DFT results

crystal  symmetry  system  functional  remark  result  experiment
WMoN2  Imm2  -1.6% biaxial strain in the (010) plane  AM05  -  density of states within about 0.2 eV of the Fermi level 0.440 states/eV per atom  -
GaAl3As4  Cc  -  r²SCAN  -  calculated band gap 1.79 eV  Ga0.25Al0.75As (alloy, F-43m): band gap 2.0 eV (300 K, indirect, Schottky barrier photoresponse)
Zn2Cd4SeTe5  Pmm2  (010) in-plane biaxial strain of +2.4%, no out-of-plane cell relaxation  GGA-PBEsol  -  mean electron mass 0.05 m_e  -
SnWO5  I4mm  -  vdW-DF-cx  -  mean electron mass 0.87 m_e  -
BAlAsSb  R3m  -  HSE06@PBE  -  calculated smallest direct gap 1.770 eV  -
scandium orthoaluminate  Cm  -2.4% strain applied along the [100] axis  GGA-PBEsol  -  calculated smallest direct gap 3.324 eV  -
InAlO3  R-3  on the lattice of GaAlO3  GGA-PBE  -  mean distance to the nearest neighbour 1.892 Å  -
Sr3AsBi  Pm-3m  -  GGA-PBEsol  -  longitudinal speed of sound in a polycrystal 3.542 km/s; transverse speed of sound in a polycrystal 2.105 km/s; elastic Debye temperature 204.5 K  -
SnZn2Sb2Te6  R3m  -  rev-vdW-DF2  -  density 5.981 g/cm³; mean distance to the nearest neighbour 2.877 Å; lattice constant a 4.336 Å; lattice constant c 64.39 Å; mean distance from the Zn site to its 3 nearest neighbours 2.596 Å  -
cadmium dibromide  -  two-dimensional (2D) nanosheet  TPSS  -  calculated band gap 3.34 eV  -
La3AgGeS7  P63  +1% biaxial strain parallel to (0001)  SevenNet-0+D3(BJ) (machine-learned potential)  -  volume 22.7 Å³/atom  -
NbReS4  P-6m2  -  PBE+D3(BJ)  -  bulk modulus 43 GPa  -
CuGeO2  Cmc21  (001) in-plane biaxial strain of -3%, no out-of-plane cell relaxation  PBE+D3  -  density of states within about 0.2 eV of the Fermi level 0.311 states/eV per atom  -
HfTi3O8  Cm  -0.5% biaxial strain parallel to (100)  GGA-PBE  doubtful  hole mass (harmonic mean over directions) 6.512 m_e  -
Bi2Se2ICl  Pmn21  cell parameters taken from Bi2S2ICl  PBE+D3(BJ)  doubtful  hole mass (harmonic mean over directions) 0.486 m_e  -
AgCuCl2  P3m1  -  DFT-LDA  -  mean electron mass 0.18 m_e  -
Rb2CoSe2O6  C2/m  -  PBE+U  -  net moment 0.00 μB/atom  -
Ta3CrSe8  -  two-dimensional (2D) nanosheet  GGA-PBE  doubtful  largest spin moment on one atom 1.862 μB  -
elpasolite caesium lithium yttrium chloride  -  -  HSE06@PBE  -  calculated smallest direct gap 6.560 eV  band gap 7.5 eV (estimate from optical spectroscopy)
SnGeSi2O8  Immm  -  GGA-PBEsol  -  volume 9.3 Å³/atom  -
NbWS2Se2  P-6m2  +2% biaxial strain parallel to (0001)  optB88-vdW  -  volume 21.1 Å³/atom  -
W2MoPd3Si3  I4mm  -  PET-MAD-S 1.6 (machine-learned potential)  doubtful: it relaxed to a cell whose proportions differ from the given one's by over 8%  elastic constant C44 111.7 GPa; Poisson's ratio (Hill average) 0.348; longitudinal speed of sound in a polycrystal 5.260 km/s; transverse speed of sound in a polycrystal 2.541 km/s; elastic Debye temperature 350.9 K  -
Ta2WRu  P4/mmm  -  r²SCAN  without LO-TO splitting  top optical phonon 214 cm-1  -
Mn2SbAs  P-6m2  -  DFT-LDA  -  net moment 1.41 μB/atom  -
mercury diiodide  -  two-dimensional (2D) nanosheet  HSE  -  calculated band gap 2.26 eV  -
4H-ZnS  P63mc  -0.75% biaxial strain in the (0001) plane  GGA-PBEsol  -  volume 19.0 Å³/atom  unstrained ZnS (4-layer polytype, P63mc): volume 19.81 Å³/atom (diffraction)
bismuth tellurium chloride  P63mc  -0.75% strain applied along the [0001] axis  r²SCAN+SOC  -  hole mass (harmonic mean over directions) 0.427 m_e  -
GaScN2  P3m1  -  GGA-PBEsol  -  mean electron mass 0.42 m_e  -
Al8Te2Se3S3  P3m1  -  r²SCAN+rVV10  -  hole mass (harmonic mean over directions) 0.323 m_e  -
InTe  -  sheet  DFT-LDA  -  electron affinity 4.45 eV  -
Ba2SnPbO6  P4/mmm  -  GGA-PBE  -  density 7.461 g/cm³; mean distance to the nearest neighbour 2.281 Å; lattice constant a 6.030 Å; lattice constant c 4.264 Å; mean distance from the Sn site to its 6 nearest neighbours 2.095 Å  -
Ga3Al2As5  R3m  -  GGA-PBE  -  lowest optical phonon at the zone centre (negative if imaginary) 43.34 cm⁻¹  -